Computed values

tetragonal MgBeGe₂As₄ (I-4, No. 82) by r²SCAN+rVV10 → shear modulus 39 GPa, Young's modulus 99 GPa
Os (P63/mmc) by r2SCAN → shear modulus 281 GPa, Young's modulus 692 GPa [experiment: shear modulus = 275.2 GPa (single crystal, Hill average of measured single-crystal constants), Young's modulus = 675.2 GPa (single crystal, Hill average of measured single-crystal constants)]